Compound; Space group; Method; Atomic volume [Å3/atom]; experiment
delafossite CuFeO2; R-3m; r²SCAN+U+rVV10; 11.3; volume = 11.41 Å³/atom (diffraction)